Crystal; Space group; Case; Method; Remark; Result; measured
Ba₃SrNi₄F₁₆; Cm; -; PBE+U; -; formation energy from the elements -3.28 eV atom⁻¹; -
silver sesquioxide (Ag₂O₃); Fdd2; -1% axial strain in the [001] direction; DFT-PBEsol; -; "harmonic average of the effective mass of holes over crystal directions 2.719 m₀; E_strained − E_unstrained 0.170 meV atom⁻¹; uniaxial stress σ (positive in tension) -0.383 GPa"; -
KLiNb₂O₆; R3m; R3m chemical order, 70% hetero-pairs; SevenNet-l3i5 (machine-learned potential); -; volume 15.4 A^3/atom; -
Ga₂AlPAs₂; P3m1; under biaxial strain of +1.5% in the (112̄0) plane; DFT (r2SCAN); -; volume 22.5 A^3/atom; -
NaMgF3; Pm-3m; -; DFT-PBEsol; -; "lowest q = 0 optical phonon frequency ν_opt (minus sign if imaginary) -36.47 cm⁻¹; mean electronic dielectric constant ε∞ 1.935; orientationally averaged refractive index in the long-wavelength limit 1.391; Δn (ne − no) 0.000"; "NaMgF3 (Pnma): refractive index 1.364 (at 589 nm, 298 K, mean refractive index in sodium light); NaMgF3 (neighborite, Pnma): size of the birefringence 0.003 (at 589 nm)"
NaLi3Se2; Cmme; -; DFT-PBE; doubtful; harmonic average of the effective mass of holes over crystal directions 2.041 m₀; -
bismuth sulphide (Bi₂S₃); -; two-dimensional (2D) nanosheet, -1% in-plane biaxial strain; DFT-PBEsol; -; IP 6.35 eV; -
InSbSe₃; R3m; -; DFT (LDA); -; theoretical E_gap 0.31 eV; InSbSe3 (Pnma): band gap 0.92 eV (optical measurement)
KSbS₂; R3̄m; -; PET-MAD-S 1.6+D3(BJ) (machine-learned potential); -; volume 25.8 A^3/atom; -
KLaZr₂O₆; P4/mmm; -; DFT-PBEsol; -; lowest q = 0 optical phonon frequency ν_opt (minus sign if imaginary) -81.03 cm⁻¹; -
Cr2FeF9; Cmcm; -; PBE+U; -; "unit-cell edge length a 7.436 angstrom; unit-cell parameter b 12.83 angstrom; cell parameter along the c axis 7.569 angstrom"; -
full-Heusler AlTaFe2; Fm-3m; -; DFT-PBEsol; -; formation energy from the elements -0.50 eV atom⁻¹; -
TiGeO4; F-43m; -; WC; -; volume 22.6 A^3/atom; -
Sr₂HgGa₂O₆; R3̄m; -; DFT-PBEsol; -; formation energy from the elements -1.75 eV atom⁻¹; -
CuAu-ordered InGaP₂; P4̄m2; under biaxial strain of +1% in the (001) plane; PET-OMat-S (machine-learned potential); -; "E_strained − E_unstrained 1.509 meV atom⁻¹; mean in-plane stress σ∥ (positive = tensile) 0.996 GPa"; -
D022 TaAl3; I4/mmm; -; DFT-PBE; -; "mean density of states in a window of roughly ±0.2 eV centred on EF 0.167 states/eV per atom; average electron speed at the Fermi level 3.440 10⁵ m/s"; -